Calculated properties

At the hybrid DFT (HSE06) level, Ti4Co3IrAs4 (P-43m) shows a B0 of 190 GPa.

At the rev-vdW-DF2 level, monoclinic ZrCl2Br2 (P2/c, no. 13) shows a B0 of 12 GPa.

At the DFT (PBEsol) level, tetragonal Ir4Sc2Mg2B (I4/mmm, no. 139) shows a B0 of 164 GPa.

According to DFT (PBEsol), orthorhombic HfK2HF5 (Amm2, no. 38) has a B0 of 55 GPa.

At the PET-OMat-S (machine-learned potential) level, monoclinic Cr3Nb2C2 (C2/m, no. 12) shows a B0 of 271 GPa.

According to PET-MAD-S 1.6 (machine-learned potential), Cs6RbKAu4P4 (Cm) has a B0 of 19 GPa.

According to MACE-MPA-0 (machine-learned potential), monoclinic Ta2ScLaO8 (P2, no. 3) has a B0 of 137 GPa.

According to DFT (PBEsol), cubic BiInMg (F-43m, no. 216) has a B0 of 40 GPa.

According to EAM (force field), CoNi4Ag3 (Cmmm) has a B0 of 129 GPa.

According to DFT (PBEsol), PdAg2F5 (C2/c) has a B0 of 55 GPa.

According to MACE-MPA-0 (machine-learned potential), hexagonal Zn3S2Te (P63mc, no. 186) has a B0 of 53 GPa.

When Mg2Ge (Fm-3m) is measured, the bulk modulus is 54.6 GPa (single crystal, from measured single-crystal elastic constants). At the DFT (PBEsol) level, antifluorite dimagnesium germanide shows a B0 of 53 GPa.

At the hybrid DFT (HSE06) level, tetragonal AgNi2Sc (P4/mmm, no. 123) shows a B0 of 133 GPa.

According to SevenNet-l3i5 (machine-learned potential), monoclinic FeY8Sb3Te2Se2 (C2/m, no. 12) has a B0 of 54 GPa.

According to PET-OMat-S (machine-learned potential), tetragonal MnVZr2Ge2 (P-4m2, no. 115) has a B0 of 136 GPa.

At the DFT (r2SCAN) level, tetragonal Au4Ta (I4/mmm, no. 139) shows a B0 of 168 GPa.

According to DFT (PBEsol), trigonal SrBa2Sb2 (P-3m1, no. 164) has a B0 of 29 GPa.

According to hybrid DFT (HSE06), tetragonal Rh9Nb2Sc (P4/mmm, no. 123) has a B0 of 253 GPa.

At the PET-OMAD-S (machine-learned potential) level, tetragonal SrRbSb (P4/nmm, no. 129) shows a B0 of 16 GPa.

According to MACE-MPA-0 (machine-learned potential), orthorhombic MnLi2Br2Cl2 (Pmm2, no. 25) has a B0 of 21 GPa.

At the SevenNet-l3i5 (machine-learned potential) level, FeIr2Ni (I-4m2) shows a B0 of 305 GPa.

At the hybrid DFT (HSE06) level, triclinic InCdLiTeSe2 (P1, no. 1) shows a B0 of 33 GPa.

According to hybrid DFT (HSE06), monoclinic Bi2AuAg2K2Fr (C2/m, no. 12) has a B0 of 17 GPa.

According to hybrid DFT (HSE06), hexagonal ordered Ta0.5Nb0.5Pd3 (P-6m2, no. 187) has a B0 of 221 GPa.